YP in Fm-3m by PBE (remark: without LO-TO splitting) => top zone-centre optical mode 241 cm⁻¹
alpha-lithium aluminate, at 1.5 GPa by PBEsol (remark: without LO-TO splitting) => top zone-centre optical mode 719 cm⁻¹
tetragonal BaO2 in I4/mmm, +2.4% biaxial strain in the (001) plane by r2SCAN (remark: without LO-TO splitting) => top zone-centre optical mode 916 cm⁻¹; vs measured: unstrained BaO2 (I4/mmm): highest zone-centre phonon 843 cm⁻¹ (powder, Raman)
ZrTi$_{2}$HfN$_{4}$ in P4mm by r2SCAN (remark: without LO-TO splitting) => top zone-centre optical mode 632 cm⁻¹
wurtzite ZnS in P63mc by PBEsol (remark: without LO-TO splitting) => top zone-centre optical mode 337 cm⁻¹; vs measured: ZnS (F-43m): highest zone-centre phonon 278 cm⁻¹ (at 16 K, by Raman scattering)
ordered Nb$_{0.5}$Ta$_{0.5}$Mo in Fm$\bar{3}$m by PBEsol (remark: without LO-TO splitting) => top zone-centre optical mode 249 cm⁻¹
ScPd$_{2}$Al in Fm$\bar{3}$m, on the lattice of ScPd2Sn by PBEsol (remark: without LO-TO splitting) => top zone-centre optical mode 229 cm⁻¹
defect chalcopyrite cadmium thiogallate in I$\bar{4}$, at 6 GPa by PET-OMAD-S (machine-learned potential) (remark: without LO-TO splitting) => top zone-centre optical mode 400 cm⁻¹; vs measured: CdGa2S4 (I-4) at ambient pressure: highest zone-centre phonon 363 cm⁻¹ (single crystal, room-temperature Raman)
CdZn$_{2}$S$_{3}$ in P3m1 by PBEsol (remark: without LO-TO splitting) => top zone-centre optical mode 339 cm⁻¹
CsCl-type LuAu by PBE+D3(BJ) (remark: without LO-TO splitting) => top zone-centre optical mode 94 cm⁻¹
BaS (barium sulfide) in Fm$\bar{3}$m, on the lattice of PbS by PBEsol (remark: without LO-TO splitting) => top zone-centre optical mode 210 cm⁻¹; vs measured: unstrained BaS (NaCl type, Fm-3m): zone-centre TO phonon 158 cm⁻¹
BNO$_{4}$ in I$\bar{4}$ by PET-OMAD-S (machine-learned potential) (remark: without LO-TO splitting) => top zone-centre optical mode 973 cm⁻¹
WMoSi4 in P4/mmm by PBEsol (remark: without LO-TO splitting) => top zone-centre optical mode 442 cm⁻¹
rock-salt rubidium bromide in Fm$\bar{3}$m by PBE (remark: without LO-TO splitting) => top zone-centre optical mode 76 cm⁻¹; vs measured: RbBr (Fm-3m): highest zone-centre phonon 88 cm⁻¹ (film, far-infrared transmission)
HfPdPb in F$\bar{4}$3m by PBEsol (remark: without LO-TO splitting) => top zone-centre optical mode 178 cm⁻¹
sulvanite-type Cu$_{3}$NbTe$_{4}$ by PET-OMAD-S (machine-learned potential) (remark: without LO-TO splitting) => top zone-centre optical mode 256 cm⁻¹
K2Te in Fm-3m by PBEsol (remark: without LO-TO splitting) => top zone-centre optical mode 112 cm⁻¹
cubic ReO3 in Pm-3m, at 5 GPa by PBEsol (remark: without LO-TO splitting) => top zone-centre optical mode 758 cm⁻¹
CaRh$_{2}$Ge$_{2}$ in I4/mmm by PET-OMAD-S (machine-learned potential) (remark: without LO-TO splitting) => top zone-centre optical mode 263 cm⁻¹
GaAl$_{2}$AsSb$_{2}$ in I$\bar{4}$m2 by PBEsol (remark: without LO-TO splitting) => top zone-centre optical mode 344 cm⁻¹
InPd in P$\bar{6}$m2 by PBEsol (remark: without LO-TO splitting) => top zone-centre optical mode 201 cm⁻¹
RuAl$_{6}$ in R$\bar{3}$ by r2SCAN (remark: without LO-TO splitting) => top zone-centre optical mode 403 cm⁻¹
Cd$_{2}$BeSe$_{3}$ in I$\bar{4}$m2 by PBEsol (remark: without LO-TO splitting) => top zone-centre optical mode 471 cm⁻¹
NbWMo2 in Cmmm by PBEsol (remark: without LO-TO splitting) => top zone-centre optical mode 253 cm⁻¹
ZnO in F-43m by PET-OMAD-S (machine-learned potential) (remark: without LO-TO splitting) => top zone-centre optical mode 380 cm⁻¹; vs measured: ZnO (P63mc): highest zone-centre phonon 551.7 cm⁻¹ (single crystal, 10 K, inelastic neutron scattering)
InP (indium phosphide), -1% uniaxial strain along [111] by Vashishta (force field) (remark: without LO-TO splitting) => top zone-centre optical mode 325 cm⁻¹; vs measured: InP (F-43m): highest zone-centre phonon 304 cm⁻¹ (at room temperature, by Raman scattering, on a single crystal)
delafossite AgRhO$_{2}$ in R$\bar{3}$m by PBEsol (remark: without LO-TO splitting) => top zone-centre optical mode 607 cm⁻¹
NaAg$_{2}$ in Fd$\bar{3}$m by revPBE+D3(BJ) (remark: without LO-TO splitting) => top zone-centre optical mode 244 cm⁻¹
hexagonal diamond silicon, +0.75% shear strain between [1-100] and [11-20] by PET-MAD-S 1.6 (machine-learned potential) (remark: without LO-TO splitting) => top zone-centre optical mode 508 cm⁻¹; vs measured: unstrained Si (4-layer polytype, P63/mmc): highest zone-centre phonon 516 cm⁻¹ (powder, Raman at room temperature)
Al2AsSb in P-4m2, -2% biaxial strain in the (001) plane by PET-OMat-S (machine-learned potential) (remark: without LO-TO splitting) => top zone-centre optical mode 359 cm⁻¹
tetragonal zirconia, at 5 GPa by PBEsol (remark: without LO-TO splitting) => top zone-centre optical mode 664 cm⁻¹; vs measured: ZrO2 (tetragonal, P42/nmc) at ambient pressure: highest zone-centre phonon 648 cm⁻¹ (powder, Raman spectroscopy)
WSiC$_{2}$ in R3m by PBEsol (remark: without LO-TO splitting) => top zone-centre optical mode 780 cm⁻¹